Calculated properties

With HSE, we obtain for InGa2AlP4 [I-42m] a formation energy of -0.5 eV per atom. Calculations on tetragonal Al2PBi [I-42d] (uniaxial [001] strain of -3%) with DSH yield a calculated smallest direct gap of 1.225 eV. Calculations on wurtzite BP [P6_3mc] (uniaxial [0001] strain of -0.8%) with HSE yield a calculated band gap of 1.8 eV. Experiment gives unstrained BP (zinc blende, F-43m) a band gap of 2.0 eV. With HSE, we obtain for cubic Nb [Pm-3n] a density of states within about 0.4 eV of the Fermi level of 1.022 states/eV per atom and a highest zone-centre vibration of the computed cell of 232.4 cm⁻¹. Calculations on hexagonal InGaBP3 [P6_3mc] with GAM (remark: doubtful: the gap is so narrow that the bands may be inverted) yield a hole mass (harmonic mean over directions) of 0.319 m_e. With r²SCAN, we obtain for trigonal sodium lithium beryllium arsenide NaLiBe2As2 [P-3m1] (with the lattice vectors of NaLiBe2P2) a calculated band gap of 1.5 eV. With DFT-LDA, we obtain for tetragonal La-Mg-Ag compound LaMg2Ag4 [I4/mmm] a volume of 19 Å³ per atom. With LC-ωPBE, we obtain for tetragonal Ga4PAs2Sb [I-4] (uniaxial [110] strain of -2%) a calculated smallest direct gap of 5.531 eV, an energy relative to the unstrained cell of 4.177 meV/atom and a uniaxial stress, positive in tension of -3.025 GPa. With PBEsol+D3, we obtain for tetragonal Cd2AsCl [I-42d] an elastic constant C44 of 10.96 GPa. Calculations on monoclinic MgHg2BeZn2S6 [Cm] with GGA-PBEsol yield a hole mass (harmonic mean over directions) of 0.418 m_e, a shear modulus (Hill average) of 25.63 GPa, a Young's modulus (Hill average) of 68.40 GPa, a highest zone-centre vibration of the computed cell of 536.1 cm⁻¹, an energy of mixing from MgHg2Zn3S6 and MgHg2Be3S6 in the Cm structure of 9.824 meV/atom and a Poisson's ratio (Hill average) of 0.334. With r²SCAN, we obtain for tetragonal MgLiCuSnS4 [I-4] a volume of 21 Å³ per atom. Calculations on γ′-TaCo3 (biaxially strained by +1.6% in the (111) plane) with PET-MAD-S 1.6 (machine-learned potential) (remark: without LO-TO splitting) yield a highest zone-center phonon of 259 cm⁻¹. With r²SCAN, we obtain for cubic Zr-Sn compound Zr3Sn [Pm-3m] (remark: without LO-TO splitting) a highest zone-center phonon of 181 cm⁻¹. With PET-MAD-S 1.6 (machine-learned potential), we obtain for tetragonal AuCuHgSiS4 [I-4] (remark: without LO-TO splitting) a highest zone-center phonon of 476 cm⁻¹. With PET-OMAD-S (machine-learned potential), we obtain for Cs3K3Br2ClI3 [Cm] a shear modulus (Hill average) of 5.54 GPa, a Young's modulus (Hill average) of 14.39 GPa, a highest zone-centre vibration of the computed cell of 109.9 cm⁻¹, an energy of mixing from CsKBrI and CsKClI in the R3m structure of 0.856 meV/atom, a Poisson's ratio (Hill average) of 0.298 and a longitudinal speed of sound in a polycrystal of 2.354 km/s. Calculations on WTa2Pt [P4/mmm] with DFT-LDA yield a bulk modulus of 279 GPa. With HLE17, we obtain for rhombohedral Al3BP4 [R3m] a calculated smallest direct gap of 1.515 eV. Calculations on cubic rubidium lead zinc fluoride Rb2PbZnF6 [Fm-3m] with PBEsol+D3 yield a calculated band gap of 3.7 eV. Calculations on tetragonal Ru-Al compound Ru2Al3 [I4/mmm] (strained +1.12% in shear between [100] and [001]) with v2-sregTM yield a density of states within about 0.2 eV of the Fermi level of 0.265 states/eV per atom. Calculations on hexagonal rubidium iodide RbI [P6_3/mmc] with r²SCAN yield a volume of 51 Å³ per atom. Measurements on RbI (Fm-3m) find a volume of 49.47 Å³/atom (diffraction). With DFT-LDA, we obtain for monoclinic InGaAl2P2Sb2 [P2] a hole mass (harmonic mean over directions) of 0.182 m_e, a highest zone-centre vibration of the computed cell of 383.0 cm⁻¹ and an energy of mixing from InAlPSb and GaAlPSb in the P2221 structure of 6.006 meV/atom. Calculations on tetragonal Pd-Ag-Al compound Pd2Ag2Al [I4/mmm] with mBEEF yield a formation energy of -0.6 eV per atom. Calculations on tetragonal Ta-Hf-W compound TaHf2W3 [P4/mmm] with HSE yield a volume of 18 Å³ per atom. With r²SCAN, we obtain for triclinic Li2ScTlS2Se2 [P1] (uniaxial [010] strain of -0.75%) a volume of 25 Å³ per atom. With HSE06+D3(BJ), we obtain for trigonal GaAlTeS [P3m1] a volume of 25 Å³ per atom. Calculations on cubic Ca-Y-Rh compound CaYRh2 [Fm-3m] with r²SCAN yield an electron-phonon coupling constant λ of 0.111 and an electrons' mean free path at 300 K of 34.25 nm. Calculations on orthorhombic Si2GeSn [Pmm2] with GGA-PBEsol (remark: without LO-TO splitting) yield a highest zone-center phonon of 444 cm⁻¹. With PET-OMat-S (machine-learned potential), we obtain for hexagonal titanium vanadium carbide Ti2VC [P6_3/mmc] a bulk modulus of 141 GPa. Calculations on tetragonal sodium aluminum hydride Na2AlH5 [P4/mmm] with GGA-PBEsol yield a volume of 12 Å³ per atom. Calculations on tetragonal barium gold aluminum germanide BaAuAl2Ge [I4mm] with r2SCAN+D3(BJ) yield a formation energy of -0.6 eV per atom. With MACE-MPA-0+D3(BJ) (machine-learned potential), we obtain for monoclinic Ag2InGaGeO6 [C2] a formation energy of -1.4 eV per atom. With r²SCAN, we obtain for cubic cadmium mercury sulfide Cd3HgS4 [P-43m] a density of 5.394 g/cm³, a mean distance to the nearest neighbour of 2.550 Å, a lattice constant a of 5.897 Å, a mean distance from Cd to its 4 nearest neighbours of 2.547 Å and a mean distance from Hg to its 4 nearest neighbours of 2.572 Å.